DFT results

With DFT-r2SCAN, we obtain for Er$_{2}$O$_{2}$S (space group P-3m1, trigonal) a volume of 16.0 Å³ per atom.

With HSE06+D3(BJ), we obtain for GaInTe$_{3}$ (space group Cmc2$_{1}$, orthorhombic) (+4.5% uniaxial deformation along [100]) a volume of 30.6 Å³ per atom.

Calculations on ordered Sn$_{0.375}$Si$_{0.125}$Ge$_{0.5}$ (space group Cm, monoclinic) with DFT-r2SCAN yield a volume of 27.0 Å³ per atom.

With DFT-HSE06, we obtain for ordered Ta$_{0.25}$Nb$_{0.75}$PO (space group Cm, monoclinic) a volume of 18.9 Å³ per atom.

With r2SCAN+D4, we obtain for ordered ZnS$_{0.5}$Se$_{0.5}$ (space group I-42d, tetragonal) ((110) biaxial strain, ε = -0.5%) a volume of 20.7 Å³ per atom.

With r2SCAN+D3(BJ)-ATM, we obtain for ZnV$_{4}$C$_{2}$P (space group P-6m2, hexagonal) a volume of 11.4 Å³ per atom.

Calculations on ordered Hg$_{0.5}$Zn$_{0.5}$S (space group Pmn2$_{1}$, orthorhombic) with SevenNet-l3i5 (machine-learned potential) yield a volume of 23.4 Å³ per atom.

Calculations on chalcopyrite ZnGeAs$_{2}$ with DFT-r2SCAN yield a volume of 22.5 Å³ per atom. As measured, it has a volume of 22.40 Å³/atom (diffraction).